Task: estimate the MACE-MPA-0 (machine-learned potential) result for Al₃Ga₄P₃Sb₄ (R3m).
Answer: formation energy per atom -0.24 eV atom⁻¹

Q: What does mTASK give for tellurium(IV) oxide (P-42₁m)?
A: The calculated minimum direct band gap is 5.125 eV.
In the lab, TeO2 (alpha-TeO2 (paratellurite), P41212) shows a smallest direct gap of 3.79 eV (powder, diffuse reflectance spectroscopy).

Task: estimate the GW (G0W0 from r2SCAN) result for Ti₄Sn₃SrO₁₂ (Amm2).
Answer: calculated minimum direct band gap 2.965 eV

Q: What does SevenNet-l3i5 (machine-learned potential) give for SrCs₂S₂O₈ (R-3m) (remark: without LO-TO splitting)?
A: The highest phonon wavenumber at q = 0 (without LO–TO splitting) is 1100 1/cm.

Task: estimate the HSE06+D3 result for C₇H₉N (C2/c) (remark: doubtful: two programs disagree under rVV10).
Answer: volume 8.9 Å³/atom
Experimentally, C7H9N (C2/c) has a volume of 9.41 Å³/atom (150 K, diffraction).

Q: What does WC give for AgAu₆Fe₂ (C2/m)?
A: The D(E) averaged from about 0.2 eV below to about 0.2 eV above E_F is 0.874 states/eV per atom, the spin polarization near the Fermi level is -67.10 % and the maximum site-projected spin moment is 3.101 Bohr magnetons.

Task: estimate the LAK result for IrBaK₂O₅ (Immm).
Answer: D(E) averaged from about 0.2 eV below to about 0.2 eV above E_F 0.655 states/eV per atom

Q: What does SevenNet-0 (machine-learned potential) give for Al₆AgCo (R3m)?
A: The elastic tensor component C44 is 23.87 GPa, the Poisson's ratio (Voigt–Reuss–Hill average) is 0.353, the longitudinal wave velocity of the polycrystalline aggregate is 5.382 km s⁻¹, the aggregate shear-wave velocity V_S is 2.562 km s⁻¹ and the Debye temperature from elastic constants is 341.6 K.

Q: What does rSCAN give for a 2D sheet of plumbous iodide (biaxial strain ε_∥ = -0.5%)?
A: The harmonic mean of the directional hole effective masses is 1.222 m0, the total energy per atom referenced to zero strain is 0.195 meV atom⁻¹ and the mean in-plane 2D stress (positive = tensile) is -0.100 N/m.

Task: estimate the HSE06 hybrid DFT result for LiSrP (P6₃/mmc).
Answer: volume 22.1 Å³/atom

Q: What does DFT (PBEsol) give for Li2Ti3TaO8 (P4332)?
A: The D(E) averaged from about 0.4 eV below to about 0.4 eV above E_F is 0.465 states/eV per atom, the G_Hill is 61.50 GPa, the isotropic Young's modulus in the Voigt–Reuss–Hill (VRH) scheme is 159.8 GPa, the elastic tensor component C11 is 194.3 GPa, the elastic tensor component C12 is 101.8 GPa and the elastic tensor component C44 is 74.38 GPa.

Task: estimate the HSE12s result for Pt5NiAs (P4/mmm).
Answer: calculated band gap E_g 0.00 eV